Calculated properties

In experiments on PbTe (Fm-3m), the band gap is 0.29 eV (bulk).
Task: estimate the revPBE result for lead(II) telluride (PbTe) [#194].
Answer: calculated band gap 1.12 eV

Task: estimate the DFT-PBEsol result for lead tetroxide (Pb$_3$O$_4$) [#135] (+2% [100] uniaxial strain, lateral dimensions fixed).
Answer: ⟨d$_{NN}$⟩ 2.193 Å, smallest first-neighbour distance of oxygen 2.156 Å and maximum distance from O to its first-shell neighbors 2.349 Å

Measurements on unstrained BaTiS3 (P63/mmc) find a volume of 22.92 Å³/atom (diffraction).
Task: estimate the DFT-PBE result for hexagonal barium titanium sulfide [#194] (-1% strain applied along the [1$\bar{1}$00] axis).
Answer: volume per atom 23.3 Å³/atom

Task: estimate the PET-OMAD-S (machine-learned potential) result for BaHf$_{2}$O$_{6}$Sr [P4/mmm] (+1% biaxial strain parallel to (110)).
Answer: volume per atom 14.2 Å³/atom

Q: What does DFT-PBEsol give for InGaN$_2$ [#156] (+2% (0001) biaxial strain) (remark: without LO-TO splitting)?
A: The maximum zone-center phonon frequency (no LO-TO splitting) is 627 cm⁻¹.

Q: What does Tersoff (force field) give for SiGe [#6] (-2% strain applied along the [001] axis)?
A: The min. optical phonon freq. at Γ (imag. as negative) is 112.8 cm⁻¹.

Q: What does DFT-PBE give for cobalt aluminum oxide (CoAl$_2$O$_4$) [#227] (+3.6% equibiaxial strain in (001), other strain components zero)?
A: The net magnetization is 0.00 μB/atom.

Task: estimate the DFT-PBEsol result for RuPtAg2Al8 [C2].
Answer: electronic density of states near the Fermi level (within about 0.4 eV) 0.456 states/eV per atom

Task: estimate the DFT-PBE result for CdInAlO$_4$ [#160] (at 3 gigapascals).
Answer: volume per atom 12.5 Å³/atom

Q: What does PET-OMAD-S (machine-learned potential) give for ScYN2 [I41/amd]?
A: The polycrystalline shear modulus in the Voigt-Reuss-Hill approximation is 131.1 GPa, the Young's modulus E in the Hill approximation is 314.0 GPa, the elastic modulus C$_{11}$ is 350.3 GPa, the elastic modulus C$_{12}$ is 77.83 GPa, the elastic modulus C$_{13}$ is 82.12 GPa and the elastic modulus C$_{33}$ is 374.2 GPa.

Task: estimate the PET-MAD-S 1.6 (machine-learned potential) result for BC$_2$N [#17] (-1.6% (010) biaxial strain).
Answer: volume per atom 5.7 Å³/atom

Task: estimate the DFT (LDA) result for IrCu$_2$Al [#160] (at 2.5 gigapascals).
Answer: electronic density of states near the Fermi level (within about 0.2 eV) 0.439 states/eV per atom

Q: What does DFT (LDA) give for Ca$_3$SnCl$_8$ [#156]?
A: The hole eff. mass (directional harmonic avg.) is 4.089 m0, the polycrystalline shear modulus in the Voigt-Reuss-Hill approximation is 10.89 GPa, the Young's modulus E in the Hill approximation is 28.28 GPa, the elastic modulus C$_{11}$ is 48.67 GPa and the elastic modulus C$_{12}$ is 18.60 GPa.

Q: What does DFT-PBE give for LiCaAlF6 [P-31c] (remark: doubtful)?
A: The hole eff. mass (directional harmonic avg.) is 8.359 m0.

Q: What does DFT-HSE06 give for Mo2S2SeTe [P3m1]?
A: The calculated band gap is 0.00 eV.

Task: estimate the DFT-r2SCAN result for GeSi$_5$N$_8$ [#82] (+4.5% (100) biaxial strain).
Answer: min. optical phonon freq. at Γ (imag. as negative) 225.6 cm⁻¹, ε$_∞$ (isotropic average) 4.699 and directionally averaged long-wavelength refractive index 2.168

Task: estimate the DFT (LDA) result for Pd3Pt2NiSi3 [Pm] (remark: doubtful: it includes the strain energy of another functional's geometry).
Answer: formation energy from the elements -0.72 eV per atom

As measured, MgTiO3 (R-3) has a band gap of 3.7 eV (298 K).
Task: estimate the GW (G0W0 from PBEsol) result for MgTiO3 [Pm-3m].
Answer: calculated band gap 2.69 eV

Task: estimate the DFT-PBEsol result for ScNiBi [#216] (in the ScNiSb lattice).
Answer: maximum local spin moment 0.000 μB, polycrystalline Poisson's ratio ν (Hill average) 0.276, polycrystalline longitudinal elastic wave velocity v$_l$ 4.918 km s⁻¹, polycrystalline transverse sound velocity 2.735 km s⁻¹ and Debye temperature from elastic constants 344.0 K

Q: What does PET-OMat-S (machine-learned potential) give for TiVSi$_4$ [#38]?
A: The formation energy from the elements is -0.43 eV per atom.

Q: What does HSE06@PBE give for a sheet of tin(IV) sulfide (SnS$_2$) (in-plane strain: +3%, biaxial)?
A: The calculated band gap is 2.47 eV.

Task: estimate the DFT-r2SCAN result for a sheet of titanium diselenide (TiSe$_2$) (in-plane strain: -1.2%, biaxial).
Answer: workfunction 5.42 eV

Q: What does DFT (LDA) give for Cu$_4$Zn$_4$AsP$_3$ [#215] (-3% (001) biaxial strain)?
A: The volume per atom is 14.2 Å³/atom.

Task: estimate the DFT-r2SCAN result for TaNbN [#156].
Answer: electronic density of states near the Fermi level (within about 0.2 eV) 0.395 states/eV per atom and avg. Fermi velocity v$_F$ 6.397 10⁵ m/s

Q: What does DFT-PBEsol give for cubic Cs2AgMnF6 [Fm-3m]?
A: The electronic density of states near the Fermi level (within about 0.2 eV) is 0.238 states/eV per atom, the spin polarisation of the electronic states near the Fermi level is 100 % and the maximum local spin moment is 3.708 μB.

Task: estimate the DFT-PBEsol result for Pt$_2$AuAg [#10] (+0.75% (001) biaxial strain).
Answer: maximum distance from Au to its first-shell neighbors 2.833 Å and out-of-plane strain ε$_⊥$ for the (001) orientation -0.733 %

Q: What does DFT-PBEsol give for ScBa2BiO6 [Fm-3m] (P4/mmm order with 100% unlike pairs)?
A: The volume per atom is 14.6 Å³/atom.

Q: What does DFT-r2SCAN give for Sr$_2$HfSnO$_6$ [#123] (initial space group P4mm) (remark: doubtful: it includes the strain energy of another functional's geometry)?
A: The ΔE relative to P4/mmm is -0.43 meV per atom.

Task: estimate the DFT-PBE result for In$_8$As$_5$Sb$_3$ [#6].
Answer: formation energy from the elements -0.18 eV per atom

In the lab, unstrained TaSi2 (CrSi2 type, P6222) shows a = 4.773, c = 6.552 Å. In the lab, unstrained TaSi2 (hexagonal, P6222) shows a density of 9.14 g/cm³ (theoretical density).
Q: What does DFT-r2SCAN give for hexagonal tantalum disilicide (+3% strain applied along the [1$\bar{1}$00] axis)?
A: The unit-cell parameter a is 4.885 Å, the unit-cell parameter c is 6.528 Å, the volumetric mass density is 8.910 g/cc, the ⟨d$_{NN}$⟩ is 2.566 Å, the smallest first-neighbour distance of tantalum is 2.599 Å and the maximum distance from Ta to its first-shell neighbors is 2.925 Å.

Q: What does LAK give for Cd4SSeTe2 [P3m1] (P3m1 order with 40% unlike pairs) (remark: doubtful: it includes the strain energy of another functional's geometry)?
A: The ΔE relative to the P3m1 ordered structure (20% unlike pairs) is 2.862 meV per atom.

Q: What does PET-MAD-S 1.6+D3(BJ) (machine-learned potential) give for LiBiF$_4$ [#166]?
A: The formation energy from the elements is -2.68 eV per atom.